## ErLiO2 in No. 141
HSE06 results
formation energy from the elements: -3.07 eV/atom

## SnIn2Ti in No. 189
r²SCAN results
total magnetic moment per atom: 0.00 μ_B/atom

## Ag2NiZr in No. 11
r²SCAN results
total magnetic moment per atom: 0.00 μ_B/atom

## Al2Ni2CoFe in No. 164
r²SCAN results
bulk modulus: 174 GPa

## Ga4Ru4MnZr in No. 123
r²SCAN results
highest magnetic moment on any atom: 3.75 μB
magnetisation μ0M: 0.00 T
unsigned degree of spin polarisation at EF: 0.00 %
energy gain of the FM state over the most stable alternative spin configuration: -133 meV per magnetic atom

## GaCuMn2 in No. 123
r²SCAN results
energy of the FM state above the lowest magnetic order (collinear or noncollinear): 18 meV per magnetic atom

## MoVO5 in No. 85
r2SCAN+U results
highest magnetic moment on any atom: 0.66 μB
magnetisation μ0M: 0.00 T
energy gain of the FM state over the most stable alternative spin configuration: -13 meV per magnetic atom
measured: ordered moment = 0.41 μB (for V, 2 K, neutron powder diffraction)

## YGeN2 in No. 10
the learned potential PET-MAD, at its own relaxed structure and not DFT's results
volume after relaxation with a machine learning potential: 14.00 Å3/atom
MLIP formation energy (MLIP-relaxed structures): -0.926 eV/atom
machine-learned force field energy above the hull of competing phases at MLFF-optimised geometries: 132 meV per atom

## Cs2IF in No. 129
r²SCAN results
bulk modulus: 12 GPa

## Ru6VTi2Ge3 in No. 139
PBEsol results
formation energy from the elements: -0.60 eV/atom

## Mn3Cr2H5 in No. 164, (01-12) facet
r²SCAN results
WF: 4.42 eV

## Cr2NbO6 in P-421m
r2SCAN+U results
formation energy from the elements: -2.51 eV/atom

## K2Fe2TiO6 in C2221
HSE06 results
formation energy from the elements: -2.12 eV/atom

## W4V3Mn8MgO24 in No. 146
r2SCAN+U results
G: 74 GPa
elastic modulus (E): 196 GPa

## Al4Co2Fe in No. 166
r²SCAN results
mass per unit volume: 5.15 g/cc
cohesive energy: 4.40 eV/atom
density of states at the Fermi energy: 0.488 per eV per atom

## Ta3C2O2 in No. 164
r2SCAN+rVV10 results
remark: the magnetic order is undecided
highest magnetic moment on any atom: 0.08 μB
magnetisation μ0M: 0.07 T
unsigned degree of spin polarisation at EF: 48 %
energy gain of the FM state over the most stable alternative spin configuration: 1.6 meV per magnetic atom